Computed values

At the r²SCAN level, intermetallic Mn$_2$IrPd$_2$Zn (space group #123) shows a bulk modulus of 163 GPa. At the r²SCAN level, TiSn$_2$O$_4$ (titanium tin oxide) (space group #12) shows a bulk modulus of 31 GPa. According to LDA, PaPt2Sn (space group P63/mmc) has a bulk modulus of 184 GPa. According to r2SCAN+U, Mo3O8 (space group P2/c) has a bulk modulus of 31 GPa. According to r2SCAN+U, Li$_4$Pb$_3$Ni$_3$Nb$_2$O$_{16}$ (space group #12) has a bulk modulus of 121 GPa. According to r²SCAN, MnFeIr (space group Imm2) has a bulk modulus of 178 GPa. At the r²SCAN level, MnNb$_4$Te$_4$ (manganese niobium telluride) (space group #83) shows a bulk modulus of 15 GPa. At the r²SCAN level, YAP (YAlO$_3$) shows a bulk modulus of 210 GPa. In experiments on it, the bulk modulus is 192 GPa. At the r²SCAN level, Zn$_2$TiO$_4$ (zinc titanium oxide) (space group #95) shows a bulk modulus of 179 GPa. In experiments on Zn2TiO4 (alloy, Fd-3m), the bulk modulus is 162 GPa (synchrotron XRD in a diamond-anvil cell). According to r2SCAN+U, alpha-BiFeO$_3$ has a bulk modulus of 112 GPa. In the lab, BiFeO3 (R3c) shows a bulk modulus of 100 GPa (powder, synchrotron XRD in a diamond anvil cell at room temperature). According to r²SCAN, V$_4$SiC$_3$ (space group #194) has a bulk modulus of 253 GPa. According to r²SCAN, InRuO$_4$ (indium ruthenium oxide) (space group #13) has a bulk modulus of 188 GPa. According to PBEsol, Ca$_3$LaNi$_2$Co$_2$N$_4$ (space group #35) has a bulk modulus of 123 GPa. At the r²SCAN level, CaCd$_2$Br$_6$ (calcium cadmium bromide) (space group #162) shows a bulk modulus of 34 GPa. At the r2SCAN+rVV10 level, Sr2AgGe (space group Amm2) shows a bulk modulus of 36 GPa. According to r²SCAN, Zr$_5$Pt$_3$C (zirconium platinum carbide) (space group #193) has a bulk modulus of 172 GPa. According to r²SCAN, DyFeO3 (space group R3c) has a bulk modulus of 150 GPa. At the r²SCAN level, Li$_3$Mn$_2$Ga$_2$Te$_7$ (lithium manganese gallium telluride) (space group #5) shows a bulk modulus of 30 GPa. At the PBEsol level, Mg2V3Mo6N12 (space group P-31m) shows a bulk modulus of 257 GPa. At the r²SCAN level, TaBe$_2$C$_2$ (tantalum beryllium carbide) (space group #164) shows a bulk modulus of 263 GPa. According to r2SCAN+U, CdMn$_3$Ti$_2$O$_8$ (cadmium manganese titanium oxide) (space group #20) has a bulk modulus of 154 GPa. According to r²SCAN, intermetallic Nb$_8$Mn$_{12}$Be$_3$Al (space group #10) has a bulk modulus of 104 GPa. According to r2SCAN+U, Cu$_3$ZnFe$_8$O$_{16}$ (copper zinc iron oxide) (space group #1) has a bulk modulus of 186 GPa. According to r²SCAN, Ta6Co6Si (space group R-3m) has a bulk modulus of 212 GPa. At the r2SCAN+rVV10 level, intermetallic Sc$_2$RuCd (space group #225) shows a bulk modulus of 116 GPa. According to r2SCAN+rVV10, Cu$_3$SnS$_8$ (copper tin sulfide) (space group #148) has a bulk modulus of 74 GPa. At the r²SCAN level, Zn$_6$Fe$_{10}$S$_{21}$ (zinc iron sulfide) (space group #1) shows a bulk modulus of 36 GPa. At the r²SCAN level, intermetallic MnNi$_3$ (space group #194) shows a bulk modulus of 181 GPa. At the r²SCAN level, intermetallic Co$_2$Be (space group #139) shows a bulk modulus of 192 GPa. According to r2SCAN+rVV10, Ba$_4$Zr$_3$Ti(BO$_3$)$_8$ (space group #167) has a bulk modulus of 103 GPa. At the r²SCAN level, intermetallic PdBe (space group #198) shows a bulk modulus of 174 GPa. According to r2SCAN+U, Li$_5$Cr$_6$O$_{12}$ (lithium chromium oxide) (space group #15) has a bulk modulus of 137 GPa.